GeScSb₃Te₇ in P3m1, no. 156 / HSEsol / theoretical band gap E_g: 0.59 eV
InAl₂As₂Sb in P3m1, no. 156 / DFT-PBEsol / bulk elastic modulus: 57 GPa
gallium cadmium indium oxide GaCdInO₄ in R3m, no. 160, at a pressure of 7.5 GPa / HSEsol / theoretical smallest direct gap: 2.310 eV
Cu₅CoSn₂ intermetallic in Pmm2, no. 25, at a pressure of 2.5 GPa / DFT-PBE / atomic volume: 13.9 Å3/atom
ordered HgS₀.₅Se₀.₅ in R-3m, no. 166, lattice fixed to that of Pb₂SSe / DFT-PBE / N(E) within ~0.2 eV of E_F: 0.615 states/eV per atom / average Fermi velocity: 3.978 10⁵ m/s / elastic stiffness c11: 26.70 GPa / elastic stiffness c12: 13.74 GPa / elastic stiffness c13: 3.76 GPa / elastic stiffness c33: 36.69 GPa
potassium indium sulfide KInS₂ in R-3m, no. 166, lattice fixed to that of KLuS₂ / DFT-PBE / m_h* (harmonic average over directions): 0.736 m₀
YFeCu in Imma, +2% biaxial strain in the (001) plane, other dimensions held / DFT-PBE (remark: doubtful) / E_strain: 7.432 meV atom⁻¹
B₂AsSb in P-4m2, no. 115, +1% isotropic strain within the (001) plane / DFT (LDA) / theoretical band gap E_g: 0.70 eV
vanadium nickel nitride VNi₃N in Pm-3m, no. 221 / DFT-PBE (remark: doubtful) / magnetization M: 0.54 μ_B/atom
nickel indium antimonide Ni₂InSb in Pmn2₁, no. 31, uniaxial strain ∥ [001]: -3% / DFT-PBEsol / distance from Sb to its farthest first-shell neighbor: 2.658 angstrom / avg. transverse strain ε_T: 1.106 %
Ba3Ti2SnO9 in Cmmm, at 10 GPa / CHGNet 0.3.0+D3(BJ) (machine-learned potential) / atomic volume: 12.7 Å3/atom
niobium molybdenum nitride NbMo₃N₄ in P2/m, no. 10, uniaxial strain ∥ [001]: -1.5% / DFT-PBEsol / N(E) within ~0.2 eV of E_F: 0.462 states/eV per atom / E_strain: 5.209 meV atom⁻¹ / uniaxial stress σ (positive in tension): -11.13 GPa
Ba2Sn2Se3Te3 in P-6m2, at 2 GPa / LAK (remark: doubtful) / N(E) within ~0.2 eV of E_F: 0.419 states/eV per atom
indium arsenide InAs in F-43m, no. 216, at a pressure of 3 GPa / DFT-PBEsol / cell parameter a: 5.984 angstrom / density: 5.883 g/cc / average nearest-neighbour interatomic distance: 2.591 angstrom / ⟨d⟩ from the In site to its 4 NNs: 2.591 angstrom; vs experimental value: InAs (F-43m) at ambient pressure: a = 6.06 Å (300 K); InAs (sphalerite, F-43m) at ambient pressure: density 5.66 g/cm³
barium zirconium tin oxide Ba₂ZrSnO₆ in Fm-3m, no. 225, uniaxial strain ∥ [111]: -0.75% / RPBE / theoretical smallest direct gap: 3.860 eV; vs experimental value: unstrained BaZr0.5Sn0.5O3 (alloy, Pm-3m): band gap 4.2 eV (UV-vis diffuse reflectance at room temperature)
ReMoN₂O₂ in Pc, no. 7, at a pressure of 4 GPa / DFT-PBE / N(E) within ~0.4 eV of E_F: 0.312 states/eV per atom
ordered Si₀.₅Ge₀.₅ in Cm, no. 8, (001)-plane biaxial strain: +3%, cell clamped out of plane / hybrid DFT (HSE06) / theoretical band gap E_g: 0.74 eV; vs experimental value: Si0.5Ge0.5 (alloy, amorphous): optical gap 1.43 eV (film, hydrogenated a-Si,Ge:H, about 50 at.% Ge, magnetron sputtered, Tauc plot)
Au in Fm-3m, no. 225 / DFT (LDA) / N(E) within ~0.2 eV of E_F: 0.280 states/eV per atom / average Fermi velocity: 13.46 10⁵ m/s
titanium ruthenium oxide TiRu₃O₈ in C2/m, no. 12 / DFT (r2SCAN) / N(E) within ~0.4 eV of E_F: 0.639 states/eV per atom
WVCN in P2/m, no. 10 / TPSS (remark: doubtful: it includes the strain energy of another functional's geometry) / E_f: -0.48 eV per atom
ordered Sc₀.₅In₀.₅N in P3m1, no. 156 / revPBE / atomic volume: 15.6 Å3/atom
scandium gallium aluminum nitride ScGaAl₂N₄ in P-42m, no. 111, -0.8% isotropic strain within the (001) plane / DFT-PBEsol (remark: without LO-TO splitting) / highest optical phonon frequency at Γ: 704 cm-1
dysprosium tantalum oxide DyTaO₄ in P2/c, no. 13, uniaxial strain ∥ [010]: -2% / r2SCANh (remark: not the ground state) / theoretical band gap E_g: 3.95 eV
HgMg2SeTe2 in I-4m2 / DFT-PBE / theoretical smallest direct gap: 0.722 eV